{"compound": "CaCdOS", "space_group": "No. 186", "system": "[0001] axis strained uniaxially by +1%", "method": "DFT (LDA)", "volume per atom [Å3/atom]": 19}
{"compound": "Nb2Mo3", "space_group": "No. 12", "method": "DFT-PBEsol", "volume per atom [Å3/atom]": 16}
{"compound": "Zr2MoAg", "space_group": "No. 123", "method": "N12", "volume per atom [Å3/atom]": 19}
{"compound": "Pd9NiIn2", "space_group": "No. 123", "method": "PET-OMat-S (machine-learned potential)", "volume per atom [Å3/atom]": 16}
{"compound": "InCr4NiSe8", "space_group": "F-43m", "method": "vdW-DF2", "remark": "doubtful: the cell isn't fully relaxed", "volume per atom [Å3/atom]": 23}
{"compound": "MoRu4Co3", "space_group": "No. 35", "system": "at p = 1.5 GPa", "method": "DFT (r2SCAN)", "volume per atom [Å3/atom]": 13}
{"compound": "Ti3Ga4", "space_group": "No. 71", "system": "[100] axis strained uniaxially by -1%", "method": "DFT-PBEsol", "volume per atom [Å3/atom]": 15}
{"compound": "InGa2AlSb4", "space_group": "I-4", "method": "DFT (r2SCAN)", "volume per atom [Å3/atom]": 31}
{"compound": "InGaMgO4", "space_group": "R3m", "method": "DFT (LDA)", "volume per atom [Å3/atom]": 11}
{"compound": "Nb3Ru4Sn", "space_group": "R-3m", "method": "vdW-DF3-opt2", "volume per atom [Å3/atom]": 16}
{"compound": "TlLiHgTe2", "space_group": "I-4m2", "method": "MS0", "volume per atom [Å3/atom]": 30}
{"compound": "Al4SSe5", "space_group": "No. 12", "method": "DFT-PBEsol", "volume per atom [Å3/atom]": 20}
{"compound": "inverse perovskite Sc3InN", "method": "DFT (r2SCAN)", "volume per atom [Å3/atom]": 18, "experiment": "volume 17.60 Å³/atom (diffraction)"}
{"compound": "HgI", "space_group": "No. 139", "method": "r2SCAN+rVV10", "volume per atom [Å3/atom]": 36, "experiment": "volume 34.92 Å³/atom (150 K, diffraction)"}
{"compound": "Ru4CoPtAl6", "space_group": "P4/mmm", "system": "+0.5% biaxial strain in the (001) plane", "method": "PET-OMat-S (machine-learned potential)", "volume per atom [Å3/atom]": 14}
{"compound": "Pd7Cd", "space_group": "No. 225", "system": "+1.2% (110) biaxial strain", "method": "GFN1-xTB (tight binding)", "volume per atom [Å3/atom]": 16}
{"compound": "ZrHg2Sb", "space_group": "No. 119", "method": "MS-PBEl", "volume per atom [Å3/atom]": 22}
{"compound": "MoWFe2As4", "space_group": "No. 6", "method": "DFT (r2SCAN)", "volume per atom [Å3/atom]": 16}
{"compound": "SrLa2Cu3Ag3", "space_group": "No. 189", "system": "[11-20] axis strained uniaxially by -0.8%", "method": "PET-MAD-S 1.6 (machine-learned potential)", "volume per atom [Å3/atom]": 23}
{"compound": "UPtSn", "space_group": "No. 189", "method": "DFT-PBEsol", "volume per atom [Å3/atom]": 21, "experiment": "UPtSn (F-43m): volume 24.14 Å³/atom (diffraction)"}
{"compound": "MgHfN2", "space_group": "No. 156", "method": "B3PW91", "volume per atom [Å3/atom]": 12}
{"compound": "Hf2InP", "space_group": "No. 194", "system": "+0.75% (0001) biaxial strain", "method": "DFT-PBEsol", "volume per atom [Å3/atom]": 20}
{"compound": "Ge2Bi2S5", "space_group": "No. 8", "method": "DFT-PBEsol", "volume per atom [Å3/atom]": 24}
{"compound": "La3AuN3", "space_group": "No. 123", "system": "[100] axis strained uniaxially by +0.75%", "method": "PET-OMAD-S (machine-learned potential)", "volume per atom [Å3/atom]": 18}